Benchmark for CNSOF5 (P-1)

Volume
- calculated, r2SCAN+rVV10: 12.24 Å³/atom
- experiment: 13.44 Å³/atom (diffraction)